Simulation summary

CdIn2Se2Te2 (space group C2), -3% uniaxial strain along [100] by PBE -> me* 0.10 m_e
W2MoVS8 (space group Pmm2), +0.75% biaxial strain in the (010) plane by LDA -> density of states N(E) averaged over approximately EF ± 0.4 eV 0.235 states/eV per atom, strain energy per atom 1.784 meV/atom, average in-plane stress (σxx + σyy)/2 (tensile > 0) 2.244 GPa
NbP2Ta (space group P-6) by PBE -> density 7.692 g/cm3, mean nearest-neighbor separation 2.446 angstrom, length of lattice vector a 6.195 angstrom, c lattice constant 6.543 angstrom, mean P-site bond distance (CN = 5) 2.500 angstrom
α-quartz SiO2 (space group P3221), -4.5% biaxial strain in the (0001) plane by non-SCC DFTB (tight binding) -> strain energy per atom 13.27 meV/atom, average in-plane stress (σxx + σyy)/2 (tensile > 0) -4.234 GPa
CrMo2N4Nb (space group P2/m), +3% biaxial strain in the (100) plane, other dimensions held by MACE-MPA-0 (machine-learned potential) -> strain energy per atom 42.10 meV/atom, average in-plane stress (σxx + σyy)/2 (tensile > 0) 20.87 GPa
CaCoNiP2 (space group I-4m2), +3.6% uniaxial strain along [001] by PBEsol -> calculated VBM–CBM gap 0.00 eV
MnPd (space group R-3m) by PET-OMat-S (machine-learned potential) (remark: not the ground state) -> formation enthalpy -0.07 eV/atom
In (space group P6/mmm) by RPBE+D3 -> calculated VBM–CBM gap 0.00 eV; vs observed: In (I4/mmm): band gap 0 eV (a metal, no gap)
Cs2RbI3 (space group I4/mmm) by PBE+D3(BJ) -> V/N 54.7 Å3/atom
Ga2Al3P2As3 (space group R3m) by PBE -> formation enthalpy -0.46 eV/atom
GeO8Si2Zr (space group C2/m) by PET-OMAD-S (machine-learned potential) -> V/N 9.4 Å3/atom
CdO2Sn (space group P4mm) by LDA (remark: doubtful: it relaxed to a cell whose proportions differ from the given one's by over 8%) -> V/N 15.8 Å3/atom